Simulation summary

Hf2TiSnTe6S2 in #10 by HSEsol → calculated bandgap energy 0.00 eV
NaAlSe2 in #122 by HSE06 hybrid DFT → volume 26.4 Å^3/atom [measured: NaAlSe2 (C2/c): volume = 24.88 Å³/atom (diffraction)]
Ca3MgCuSe5 in #44 by HSE06 hybrid DFT (remark: doubtful: it includes the strain energy of another functional's geometry) → formation energy from the elements -1.49 eV atom⁻¹
Sr2AuBi, slab model of the (110) surface, about 8 Å thick, with As for the outermost Bi by r2SCAN meta-GGA → calculated Eg^dir 0.590 eV
Ca3Mg4Sc in #123, (110) face, 10.7 Å film by HSE06 hybrid DFT (remark: doubtful: it includes the strain energy of another functional's geometry) → specific surface energy 0.69 J/m²
Ba3SrCu4O8 in Cm by MACE-MPA-0 (machine-learned potential) → formation energy from the elements -1.78 eV atom⁻¹
Ir8Cu in #139, (110) face, 11.4 Å film by r2SCAN meta-GGA → DOS within ~0.2 eV of EF 1.244 states/eV per atom
Ba3SrMg8 in #160 by r2SCAN meta-GGA → DOS within ~0.4 eV of EF 0.827 states/eV per atom
Ta6NbMo in #65, neutral antisite niobium on the molybdenum sublattice, 32-atom cell by DFT (PBEsol) → DOS within ~0.4 eV of EF 1.245 states/eV per atom
Rh2Ga2Ge in P-3m1, (10-10) surface, 3.6 Å film by r2SCAN meta-GGA → DOS within ~0.2 eV of EF 0.647 states/eV per atom
TaMoS3Te in #10 by r2SCAN+D3(BJ) → DOS within ~0.4 eV of EF 0.449 states/eV per atom
Ga2PSb in #122 by PET-OMat-S (machine-learned potential) → formation energy from the elements -0.25 eV atom⁻¹
Cu3AsSe4 in I-42m, Mo substituting for As, 1 in 4 by r2SCAN meta-GGA → DOS within ~0.4 eV of EF 0.330 states/eV per atom
Pt7Cu5 in #12, (010) face, 12.1 Å film by DFT (PBEsol) → DOS within ~0.2 eV of EF 1.130 states/eV per atom
Zr6CN in #163 by HSE06 hybrid DFT → DOS within ~0.4 eV of EF 0.645 states/eV per atom
Ta5Mo in Cmmm, (010) surface, 6.9 Å film by HSE06 hybrid DFT (remark: doubtful: it includes the strain energy of another functional's geometry) → specific surface energy 2.77 J/m²
HgZnSe2 in #122 by DFT (PBEsol) → polycrystalline shear modulus in the Voigt-Reuss-Hill approximation 20.47 GPa, Hill-averaged Young's modulus 54.95 GPa, C11 74.79 GPa, C12 50.33 GPa, C13 49.74 GPa, C33 72.52 GPa
Au2Sn in #139, (100) face, 13.0 Å film by r2SCAN+SOC → work function φ 4.62 eV
RuNi2Cu in #187, (11-20) face, 6.4 Å film by DFT (PBEsol) → work function φ 4.71 eV
CuGePS in #160 by SevenNet-l3i5 (machine-learned potential) → volume 19.1 Å^3/atom
BaClBr in #62, neutral barium vacancy, 24-atom cell by DFT (PBEsol) (remark: doubtful) → calculated widest band gap in the vicinity of the Fermi level 2.359 eV
W3B in #63 by DFT (PBEsol) → formation energy from the elements -0.16 eV atom⁻¹
SrNiO3 (strontium nickelate) in #186, (10-10) face, 4.6 Å film by PBEsol+DMFT → largest paramagnetic-state d-shell local moment at long times 0.000 Bohr magnetons, maximum short-time (τ = 0) d-shell moment 1.176 Bohr magnetons
MnFe2F8 in I-42m by CHGNet 0.3.0 (machine-learned potential) (remark: not the ground state) → softest optical mode frequency at q = 0 (negative if unstable) 13.85 cm^-1
Sr2FeRuO6 in #225 by HISS → calculated bandgap energy 2.31 eV
NiTa2O6 (nickel tantalate) in #136, (001) face, 9.0 Å film by PET-OMat-S (machine-learned potential) → specific surface energy 2.01 J/m²
Zr4SnSe5Te5 in #156, bismuth replacing tellurium (site 5 of 5), 1 in 15 by r2SCAN+D3(BJ) → lattice parameter a 3.885 Å, c 32.61 Å, ⟨dNN⟩ (dopant site, 3-fold coordination) 3.053 Å, volumetric strain based on volume per atom -0.115 %
Sc9In3N2 in #164, bismuth replacing indium (site 2 of 2), 1 in 6 by BEEF-vdW → substitution energy E_sub 0.23 eV
UAsS in #129, neutral arsenic vacancy, 24-atom cell by DFT (PBEsol) → average outward relaxation of the first-neighbor shell around the defect -0.041 Å, largest displacement of a host atom 0.095 Å
Ba2SeH2 in #164, (10-11) face, 6.9 Å film by HSE06 hybrid DFT → ionization energy 4.09 eV
FrLuSe2 in #166 by HSE06 hybrid DFT → volume 32.3 Å^3/atom
TaV2Mn3 in #123, neutral antisite tantalum on the vanadium sublattice, 24-atom cell by r2SCAN meta-GGA → average outward relaxation of the first-neighbor shell around the defect 0.027 Å, largest displacement of a host atom 0.042 Å